MgAuGa (space group F-43m)
functional: r²SCAN
modulus of rigidity (G): 21.9 GPa
tensile modulus: 60.2 GPa

Cs<sub>2</sub>Li<sub>2</sub>Cu<sub>2</sub>Te<sub>3</sub> (space group I-4m2), (001) facet, atoms: as cut
functional: r²SCAN+rVV10
depth of the valence band maximum below the vacuum level in semilocal DFT: 1.27 eV
EA (semi-local DFT): 0.22 eV

NaLiWO<sub>4</sub> (space group P4<sub>1</sub>22)
functional: DD-r²SCANH with spin-orbit coupling
minimum direct energy gap less the fundamental gap with the dielectric-dependent hybrid DD-r²SCANH: 0.00 eV

CaS (space group P63/mmc), (10-18) surface
functional: r²SCAN
remark: may be polar
surface formation energy: 1.0 J/m2

HfGe (space group Fm-3m), (100) facet
functional: r²SCAN
work function Φ: 4.4 eV

Ca5Ge2Po2 (space group Cmce)
functional: HSE06
calculated band gap E<sub>g</sub>: 1.4 eV

Be<sub>6</sub>PbGe<sub>5</sub>P<sub>12</sub> (space group P1), (110) facet
functional: r²SCAN
remark: perhaps lowered by a distortion
surface formation energy: 1.0 J/m2

PbBe<sub>3</sub>O<sub>4</sub> (space group Ama2)
functional: r²SCAN
formation energy from the elements: -2.4 eV/atom

B-Ta2O5 (space group C2/c)
functional: PBEsol
mean atomic volume: 12 Å³ per atom
observed: Ta2O5 (Pmmm): volume = 12.73 Å³/atom (diffraction)

Y<sub>4</sub>Ta<sub>12</sub>O<sub>35</sub>S (space group Pm)
functional: r²SCANh
formation energy from the elements: -3.2 eV/atom

MgFePd<sub>2</sub> (space group I4/mmm)
functional: r²SCAN
mean atomic volume: 15 Å³ per atom

BaCuGa (space group C2/m)
functional: r²SCAN
magnetization M: 0.0 μB/atom

Mg<sub>3</sub>BeTe<sub>4</sub> (space group Pmn2<sub>1</sub>)
functional: r²SCAN
ρ<sub>calc</sub>: 4.00 g cm⁻³
ΔE vs. competing phases: 27 meV/atom
atomisation energy per atom: 3.14 eV/atom

PdSn<sub>2</sub> (space group Cmce)
functional: r²SCAN
modulus of rigidity (G): 33 GPa
tensile modulus: 89 GPa

CsC7Bi3 (space group Pc)
functional: r²SCAN
compression modulus: 47 GPa

LiCdBeGaO4 (space group Pc)
functional: HSE06
calculated band gap E<sub>g</sub>: 3.9 eV